First-principles data

1. NbTa2 (space group Fd-3m): HSE ν (Hill average) 0.407, isotropic aggregate VP 4.312 km s⁻¹, isotropic aggregate VS 1.710 km s⁻¹, Debye temperature derived from elastic moduli 217.2 K
2. Ti6PdSb (space group Pm-3): GGA-PBEsol ν (Hill average) 0.297, isotropic aggregate VP 5.839 km s⁻¹, isotropic aggregate VS 3.136 km s⁻¹, Debye temperature derived from elastic moduli 411.2 K
3. ScTaAl4 (space group F-43m): HSE ν (Hill average) 0.179, isotropic aggregate VP 6.868 km s⁻¹, isotropic aggregate VS 4.294 km s⁻¹, Debye temperature derived from elastic moduli 552.5 K
4. alpha-strontium disilicide: r²SCAN ν (Hill average) 0.266, isotropic aggregate VP 5.694 km s⁻¹, isotropic aggregate VS 3.215 km s⁻¹, Debye temperature derived from elastic moduli 372.8 K; vs measured: Debye temperature = 380 K (polycrystal, from elastic constants, quoted from Hashimoto et al.)
5. pyrite-type ruthenium disulphide (space group Pa-3), at 3 gigapascals: GGA-PBEsol ν (Hill average) 0.235, isotropic aggregate VP 7.831 km s⁻¹, isotropic aggregate VS 4.608 km s⁻¹, Debye temperature derived from elastic moduli 626.9 K
6. ordered Ta0.5Nb0.5W (space group F-43m): DFT-LDA ν (Hill average) 0.349, isotropic aggregate VP 4.848 km s⁻¹, isotropic aggregate VS 2.335 km s⁻¹, Debye temperature derived from elastic moduli 309.7 K
7. Cs2TiTeO6 (space group Fm-3m): GGA-PBEsol ν (Hill average) 0.310
8. MgPtPdGe (space group Pmmm): GGA-PBEsol ν (Hill average) 0.390, isotropic aggregate VP 4.206 km s⁻¹, isotropic aggregate VS 1.787 km s⁻¹, Debye temperature derived from elastic moduli 243.7 K